PBEsol gives the (111) surface of diamond cubic Si (space group Fd-3m) (19.0 Å film, hydrogen-capped) (remark: doubtful: it includes the strain energy of another functional's geometry) a surface formation energy with respect to the bulk and H2 molecules of 0.148 J m⁻². PBE predicts that a monoclinic Cu2Zn(100) slab (space group C2/m) (7.9 Å thick film) has a density of states N(E) averaged over approximately E_F ± 0.2 eV of 0.271 states/eV per atom. rSCAN predicts that S substituting for Se (site 3 of 3) in Hf2Se3Te (space group P3m1) (1 in 12) has a density of states N(E) averaged over approximately E_F ± 0.4 eV of 0.138 states/eV per atom. MACE-MPA-0 (machine-learned potential) gives rhombohedral NiHgAl4 (space group R-3m) a volume of 18 Å3/atom. When bulk LaSO (Cmce) is measured, the band gap is 2.56 eV (powder, diffuse reflectance). HSE06+D3(BJ) predicts that an orthorhombic LaSO(110) slab (space group Cmce) (10.7 Å thick film) has a computed band gap E_g of 2.8 eV. RPBE predicts that MgCdGe2O6 (space group R3) has a volume of 11 Å3/atom. PET-OMat-S (machine-learned potential) gives orthorhombic ordered Hf0.5Ti0.5Si (space group Pmc2_1) a volume of 16 Å3/atom. PBE predicts that the point defect Li(i)× in 3C-germanium carbide (supercell of 54 atoms) has a largest displacement magnitude among host-lattice atoms of 0.080 Å. SCAN predicts that the point defect Vac(Sb)× in trigonal Al4PBi2Sb (space group P3m1) (32-atom supercell, referenced to the pure elements) has a formation energy E_f of 3.1 eV. revPBE gives a (11-20)-oriented surface of rhombohedral IGZO (InGaZnO4) (space group R3m) (8.4 Å thick film) (remark: doubtful: the cell's symmetry or starting geometry may have kept it from a lower structure) an E_vac − E_CBM of 4.5 eV. Measurements on undoped WSe2 (2H, P63/mmc) find a band gap of 1.2 eV (bulk, indirect). HSE06 gives the point defect W(Se)× in 2H-tungsten diselenide (space group P6_3/mmc) (24-atom simulation cell, +0.5% equibiaxial strain parallel to (0001)) a computed largest energy gap near the Fermi level of 0.591 eV and a computed energy of the lowest unoccupied state relative to the highest occupied state of 0.000 eV. optB88-vdW gives a (110) surface slab of AgSe (thickness t ≈ 10 Å) a density of states N(E) averaged over approximately E_F ± 0.2 eV of 0.942 states/eV per atom. PBEsol gives tetragonal FeRu (space group P4/mmm) a compression modulus of 327 GPa. mBJ gives O substituting for N (next to 3 Ge) in Ge3Si3N8 (space group P-6) (6.25% O) a highest spin moment of any atom of 0.119 μ_B. PBE gives a (11-20)-oriented surface of rhombohedral strontium subnitride (Sr2N) (space group R-3m) (5.8 Å thick film) a surface energy γ of 0.6 J m⁻². rVV10 gives triclinic SnGe4STe4 (space group P1) a lattice constant a of 4.249 Å, a b lattice parameter of 4.249 Å and a length of lattice vector c of 18.56 Å. r²SCAN predicts that a delta1-molybdenum mononitride(11-20) slab (5.7 Å thick film) has a density of states N(E) averaged over approximately E_F ± 0.2 eV of 0.363 states/eV per atom. LDA predicts that a tetragonal Ti2CN(110) slab (space group P4/mmm) (4.3 Å thick film) has a workfunction of 3.6 eV. PBE predicts that tetragonal ordered InP0.5Sb0.5 (space group P-4m2) has a lattice constant a of 4.450 Å and a length of lattice vector c of 6.308 Å. HSE06@PBE gives a rhombohedral BeZnSTe(11-20) slab (space group R3m) (3.9 Å thick film) a computed minimum direct energy gap of 4.182 eV. LDA predicts that tetragonal Zn3STe2 (space group I-4m2) has a volume of 24 Å3/atom. r2SCAN+rVV10 gives a sheet of ZrSnS4 (space group P2/m) (1 layer) an ionization energy of 6.9 eV. PBEsol gives a (11-20) surface slab of ordered Cd0.5Hg0.5Te (≈7-Å-thick layer, film plane {110} in the underlying cubic frame) a computed minimum direct energy gap of 1.001 eV. PBEsol gives a neutral P vacancy (site 5 of 6) in InAl5P6 (space group P3m1) (48-atom cell, from the pure elements) a formation energy E_f of 3.9 eV.